DFT results

| crystal | symmetry | case | theory | remark | result | measured |
|---|---|---|---|---|---|---|
| Ca2Sn3O8 | C2/m | +1% uniaxial strain along [010] | TASK | - | theoretical band gap 4.4 eV | - |
| 2H-tungsten(IV) selenide | No. 194 | biaxially strained by +1.5% in the (0001) plane | HSE06+D3(BJ) | - | theoretical smallest direct gap 1.734 eV | unstrained WSe2 (2H, P63/mmc): smallest direct gap 1.73 eV |
| CdPt5Sb | No. 123 | - | HSE12 | - | theoretical band gap 0.0 eV | - |
| ordered NaIn0.5Ga0.5Se2 | No. 121 | - | PBEsol | - | elastic constant C13 25.25 GPa; elastic constant C33 57.67 GPa; elastic constant C44 0.59 GPa; Poisson's ratio (Hill average) 0.429 | - |
| Ba2CuF2O2 | No. 139 | [110], [001] shear strain component = +1.8% | PBEsol+DMFT | - | largest lasting moment of a d shell in the paramagnet 0.780 μB; largest instantaneous moment of a d shell 0.910 μB | - |
| silver aluminium diselenide | No. 156 | uniaxial strain ε = +1% along [1-100] | PBEsol | without LO-TO splitting | highest zone-center phonon 358 cm-1 | - |
| MgIn2HfO6 | R3 | - | PBEsol | doubtful | hole mass (harmonic mean over directions) 2.679 m_e | - |
| AgAl6IrTi | No. 99 | - | SCAN | - | theoretical band gap 0.0 eV | - |
| MnP-type tungsten monophosphide | - | uniaxial strain ε = +2% along [100] | MN15-L | - | theoretical band gap 0.0 eV | unstrained WP (Pnma): band gap 0 eV (a metal, no gap) |
| Na2PbS3SeZn | No. 8 | - | PET-OMAD-S (machine-learned potential) | - | shear modulus (Hill average) 5.79 GPa; Young's modulus (Hill average) 16.44 GPa; Poisson's ratio (Hill average) 0.419; longitudinal speed of sound in a polycrystal 3.259 km/s; transverse speed of sound in a polycrystal 1.217 km/s; elastic Debye temperature 138.5 K | - |
| ErTeF | P4/nmm | - | r2SCAN | - | formation energy -2.6 eV/atom | - |
| bismuth orthoniobate | No. 60 | - | RS-DDH+SOC | - | theoretical band gap 3.4 eV | BiNbO4 (Pnna): band gap 3.08 eV (powder, diffuse reflectance) |